DFT results

crystal & space group & case & theory & remark & result & experiment \\
\hline
beta-Al$_2$TiO$_5$ & Cmcm & - & PBE0-1/3 & - & calculated widest gap near the Fermi level 6.518 eV; calculated gap between filled and empty levels 6.518 eV & - \\
ordered Cd$_{0.875}$Zn$_{0.125}$Se$_{0.125}$Te$_{0.875}$ & Cm & P$_{\mathrm{Te}}$ (site 3 of 7), site fraction 1/21 & DFT-HSE06 & - & calculated widest gap near the Fermi level 1.188 eV; calculated gap between filled and empty levels 0.000 eV & - \\
Ba$_2$SiS$_4$ & Ama2 & Al$_{\mathrm{Si}}$, site fraction 1/4 & DFT-HSE06 & - & calculated widest gap near the Fermi level 4.058 eV & - \\
ordered In$_{0.4}$Al$_{0.6}$P$_{0.2}$Sb$_{0.8}$ & Imm2 & V$_{\mathrm{Al}}^{×}$ (site 2 of 3), 50-atom supercell & DFT-HSE06 & - & calculated widest gap near the Fermi level 0.771 eV; largest spin moment on one atom 0.050 μB & - \\
ordered Mg$_{0.25}$Zn$_{0.75}$S$_{0.875}$Se$_{0.125}$ & P3m1 & - & r2SCAN+rVV10 & - & calculated widest gap near the Fermi level 2.235 eV; calculated gap between filled and empty levels 2.235 eV & - \\
GaAl$_5$As$_5$Sb & P3m1 & P$_{\mathrm{Sb}}$, site fraction 1/4 & DFT-HSE06 & - & calculated widest gap near the Fermi level 1.365 eV; calculated gap between filled and empty levels 1.365 eV & - \\
HgCN2 & P21/c & Cd substituting for Hg, 1 in 8 & mBJ & - & calculated widest gap near the Fermi level 2.933 eV; calculated gap between filled and empty levels 2.933 eV & - \\
In2GaPAs2 & Pm & neutral In-on-Ga antisite (next to 3 As and 1 P), 24-atom cell & GW (G0W0@r2SCAN) & - & calculated widest gap near the Fermi level 0.710 eV; calculated gap between filled and empty levels 0.710 eV & - \\
monoclinic InVO4 & C2/m & Ge substituting for V (site 1 of 2), 1 in 4 & DFT-PBEsol & - & calculated widest gap near the Fermi level 2.801 eV; calculated gap between filled and empty levels 0.000 eV & - \\
Ga4PAs3 & P-4m2 & Te substituting for P, 1 in 4 & DFT-HSE06 & - & calculated widest gap near the Fermi level 1.312 eV; calculated gap between filled and empty levels 0.000 eV & Ga4PAs3 (alloy, F-43m): band gap 1.72 eV (film, photoluminescence) \\
spinel ZnGa2O4 & Fd-3m & - & B3PW91 & - & calculated widest gap near the Fermi level 4.628 eV; calculated gap between filled and empty levels 4.628 eV & - \\
CsAlTe$_2$ & C2 & - & DFT (LDA) & - & calculated widest gap near the Fermi level 2.204 eV; calculated gap between filled and empty levels 2.204 eV & - \\
NaSrVF$_6$ & P312 & - & PBE0 & doubtful & calculated widest gap near the Fermi level 4.535 eV & - \\
Ba$_4$AsSe$_2$Cl & P2/m & Si$_{\mathrm{As}}$, site fraction 1/4 & HISS & - & calculated widest gap near the Fermi level 0.790 eV; calculated gap between filled and empty levels 0.790 eV; net spin moment of the cell 1 μB; largest spin moment on one atom 0.560 μB & - \\
AgAlS$_2$ & Pna2$_1$ & - & DFT-HSE06 & - & calculated widest gap near the Fermi level 3.315 eV; calculated gap between filled and empty levels 3.315 eV & AgAlS2 (I-42d): band gap 3.13 eV (single crystal, room-temperature gap) \\
Mg$_2$MoInO$_6$ & R3 & Li$_{\mathrm{Mg}}$ (site 1 of 2), site fraction 1/8 & DFT-r2SCAN & - & calculated widest gap near the Fermi level 2.158 eV; calculated gap between filled and empty levels 0.289 eV & - \\
Cs$_2$NaMnH$_6$ & P$\bar{3}$m1 & V$_{\mathrm{Cs}}^{×}$, 30-atom supercell & AM05 & - & calculated widest gap near the Fermi level 1.629 eV; calculated gap between filled and empty levels 0.000 eV & - \\
B20 FeSi & - & - & CAM-B3LYP & - & calculated widest gap near the Fermi level 4.364 eV; calculated gap between filled and empty levels 4.364 eV & band gap 0.07 eV (cubic B20, single crystal, infrared reflectivity) \\
Ni$_2$GeO$_4$ & Fd$\bar{3}$m & Bi$_{\mathrm{Ni}}$, site fraction 1/8 & DFT-HSE06 & doubtful: the moment doesn't fit the electron count, so bands are partly filled on this k-mesh & calculated widest gap near the Fermi level 2.882 eV; calculated gap between filled and empty levels 0.000 eV; net spin moment of the cell 13.5 μB; largest spin moment on one atom 1.697 μB & - \\
M-type YTaO$_4$ & - & Cd$_{\mathrm{Ta}}$, site fraction 1/4 & DFT-PBEsol & - & calculated widest gap near the Fermi level 3.648 eV; calculated gap between filled and empty levels 0.000 eV & undoped YTaO4 (C2/c): band gap 5.0 eV (transmittance) \\
ordered AgInSe$_{0.5}$Te$_{1.5}$ & C2 & I$_{\mathrm{Te}}$ (site 1 of 2), doped with 16.7% iodine & DFT-HSE06 & - & calculated widest gap near the Fermi level 0.747 eV; calculated gap between filled and empty levels 0.000 eV & - \\
Ag4Br3I & I-42m & neutral Br-on-I antisite, 32-atom cell & RS-DDH & - & calculated widest gap near the Fermi level 2.803 eV; calculated gap between filled and empty levels 2.803 eV & undoped AgBr0.75I0.25 (alloy, Fm-3m): band gap 2.45 eV (4.2 K, analysis of the indirect optical absorption edge) \\
InCdTiCl$_6$ & P312 & In$_{\mathrm{i}}^{×}$, 27-atom supercell & DFT-HSE06 & doubtful & calculated widest gap near the Fermi level 2.012 eV & - \\
Ba$_2$LaAg$_5$S$_6$ & C2/m & Br$_{\mathrm{S}}$ (next to 5 Ag), site fraction 1/12 & DFT-r2SCAN & - & calculated widest gap near the Fermi level 1.373 eV; calculated gap between filled and empty levels 0.000 eV & - \\
RuAsP & P2/m & - & DFT-HSE06 & - & calculated widest gap near the Fermi level 0.688 eV; calculated gap between filled and empty levels 0.688 eV & RuAsP (phase not stated): optical gap 0.8 eV (298 K, approximate, sintered powder, diffuse reflectance) \\
wurtzite BeO & - & Zn$_{\mathrm{Be}}$, site fraction 1/36 & AM05 & - & calculated widest gap near the Fermi level 6.769 eV; calculated gap between filled and empty levels 6.769 eV & undoped BeO (P63mc): band gap 10.6 eV \\
AsOF & Pna2$_1$ & - & HSE06+D3(BJ) & - & calculated widest gap near the Fermi level 5.437 eV; calculated gap between filled and empty levels 5.437 eV & - \\
ordered Ga$_{0.5}$Al$_{0.5}$P$_{0.5}$Sb$_{0.5}$ & Pm & - & DFT-HSE06 & - & calculated widest gap near the Fermi level 1.028 eV; calculated gap between filled and empty levels 1.028 eV & - \\
alpha-AgAlO$_2$ & - & Cd$_{\mathrm{Al}}$, site fraction 1/7 & DFT-HSE06 & - & calculated widest gap near the Fermi level 2.712 eV; calculated gap between filled and empty levels 0.000 eV & undoped AgAlO2 (3-layer polytype, R-3m): band gap 3.2 eV (powder, diffuse reflectance) \\
ordered In$_{0.375}$Ga$_{0.625}$N & Pm & - & r2SCAN+D3(BJ)-ATM & - & calculated widest gap near the Fermi level 1.079 eV; calculated gap between filled and empty levels 1.079 eV & - \\
Rb$_5$AgO$_2$Te & P4/mmm & - & DD-PBE0 & - & calculated widest gap near the Fermi level 3.598 eV; calculated gap between filled and empty levels 3.598 eV & - \\
Sc$_6$ReO$_{12}$ & R$\bar{3}$ & V$_{\mathrm{Sc}}^{×}$, 38-atom supercell & HSE12s & - & calculated widest gap near the Fermi level 2.498 eV; calculated gap between filled and empty levels 2.498 eV; net spin moment of the cell 1 μB; largest spin moment on one atom 0.828 μB & - \\